DFT results

Formula  Space group  Case  measured  Method  Result
BaPdSn3  #107  H_{i} defect  -  DFT-r2SCAN  single-atom hydrogen binding energy in the host -0.50 eV; ΔV on adding one H atom 4.8 Å3; net spin moment change of the simulation cell after inserting one hydrogen atom 0.00 Bohr magnetons
nordenskiöldine (B2CaO6Sn)  -  -  -  DFT-r2SCAN  shear elastic modulus 64 GPa; Young modulus 165 GPa
CsCuHfSe3  #63  -  -  r2SCAN+rVV10  ρ_calc 6.50 g/cc; energy relative to competing phases -27 meV atom⁻¹; cohesive energy of the solid 4.60 eV/atom
L12 Pt3Zr  #221  -  volume = 15.88 Å³/atom (diffraction)  DFT-r2SCAN  volume 16.3 Å3/atom
Ag2AlCa6  #71  -  -  DFT-r2SCAN  total magnetic moment per atom 0.00 μB per atom
Cr5W3  #38  (010) slab  -  DFT-r2SCAN  E_surf 3.01 J m-2
TbTh31  #221  -  -  DFT-r2SCAN  volume 32.2 Å3/atom
Cu2Hg3S4  C2/c  -  -  r2SCAN+rVV10  volume 21.0 Å3/atom